Calculated properties

Ga2SeTe3Tl2 [#28] / DFT-PBE / average volume per atom: 31.3 Å^3/atom
InSn [#194] / DFT (LDA) / average volume per atom: 27.5 Å^3/atom
Sn3Zn [#194] / MS2 / average volume per atom: 23.4 Å^3/atom
AuZn [#194] / DFT (LDA) / average volume per atom: 17.4 Å^3/atom [experiment: AuZn (Pm-3m): volume 15.58 Å³/atom (diffraction)]
GeTiO4 [F-43m] / DFT-r2SCAN / average volume per atom: 22.8 Å^3/atom
B3N4Sc [#25], external pressure of 1.5 GPa / rev-vdW-DF2 / average volume per atom: 9.1 Å^3/atom
Cd2Ta [#65] / DFT-PBEsol / average volume per atom: 18.8 Å^3/atom
face-centered cubic elemental rhodium / optB88-vdW / average volume per atom: 14.2 Å^3/atom [experiment: volume 13.75 Å³/atom (diffraction)]
Au2SrSnO4 [P-3m1], +3.6% biaxial strain in the (10-10) plane / DFT (LDA) / average volume per atom: 16.7 Å^3/atom
Hg4S2SeTe [Pmmm] / DFT (LDA) / average volume per atom: 22.3 Å^3/atom
N2NbTi [#123], biaxially strained by -2.4% in the (001) plane / PET-OMAD-S (machine-learned potential) / average volume per atom: 9.6 Å^3/atom
rhombohedral tetraaluminium tricarbide / DFT-PBEsol / average volume per atom: 11.5 Å^3/atom [experiment: volume 11.42 Å³/atom (diffraction)]
Sb10Te3 [#166], biaxially strained by +1.5% in the (0001) plane / DFT-PBEsol / average volume per atom: 30.9 Å^3/atom [experiment: unstrained Sb10Te3 (R-3m): volume 30.84 Å³/atom (293 K, diffraction)]
Si4Ta3Zr [#25] / DFT-PBEsol / average volume per atom: 16.1 Å^3/atom
Au2InPdSn [#156] / PET-OMat-S (machine-learned potential) / average volume per atom: 21.6 Å^3/atom
InBAlAs3 [Cm] / PBE+D3(BJ) / average volume per atom: 21.0 Å^3/atom
brookite TiO2 [Pbca] / PET-OMat-S (machine-learned potential) / average volume per atom: 11.0 Å^3/atom [experiment: volume 10.72 Å³/atom (diffraction)]
Ga2S2Se2Zn [#35] / DFT-PBE / average volume per atom: 23.2 Å^3/atom
AuLi2AsS4 [P-42m] / DFT-PBEsol / average volume per atom: 20.4 Å^3/atom
Ag2Ni [#139] / EAM (force field) / average volume per atom: 15.5 Å^3/atom
C2SiTa [#156], biaxially strained by +0.5% in the (10-10) plane / SevenNet-l3i5 (machine-learned potential) / average volume per atom: 12.4 Å^3/atom
Ge2O6Ti [#21] / SevenNet-0 (machine-learned potential) / average volume per atom: 18.1 Å^3/atom
GaInP2 [#156] / PET-MAD-S 1.6 (machine-learned potential) / average volume per atom: 23.0 Å^3/atom
Bi3Sb [#6] / PET-OMAD-S (machine-learned potential) / average volume per atom: 33.4 Å^3/atom